First-principles data

formula & space group & case & measured & theory & theoretical energy gap [eV] \\
\hline
CaLiAs & P6$_{3}$mc, hexagonal & - & - & r²SCAN+rVV10 & 1.29 \\
Ag$_{3}$SBr & C2, monoclinic & ISPIN = 1 & Ag3SBr (cubic anti-perovskite, Pm-3m): band gap 0.97 eV (film, photothermal deflection spectroscopy) & r²SCANh & 1.51 \\
Zn4Be12PoSe15 & Cm & - & - & r²SCANh & 2.80 \\
BaThS3 & Pnma & - & - & hybrid DFT (HSE06) & 2.90 \\
AgGaOS & P21/c & - & - & hybrid DFT (HSE06) & 1.81 \\
Y$_{4}$PoTe$_{5}$ & F222, orthorhombic & start: r²SCAN & - & GW (G0W0 from r²SCAN) & 1.52 \\
TlCO3 & Cmcm & - & - & DFT (r2SCAN) & 0.00 \\
CsAuSn15Te15 & P1 & - & - & DFT (r2SCAN) & 0.17 \\
BiLiO$_{3}$ & Pnna, orthorhombic & - & BiLiO3 (Pccn): optical gap 1.63 eV (diffuse reflectance) & hybrid DFT (HSE06) & 2.45 \\
HgAl2S4 & P-42c & - & - & an optimally tuned hybrid with spin-orbit coupling & 3.45 \\
Si$_{7}$N$_{8}$ & Imm2, orthorhombic & - & - & hybrid DFT (HSE06) & 2.94 \\
P$_{28}$S$_{5}$ & Pc, monoclinic & - & - & hybrid DFT (HSE06) & 1.25 \\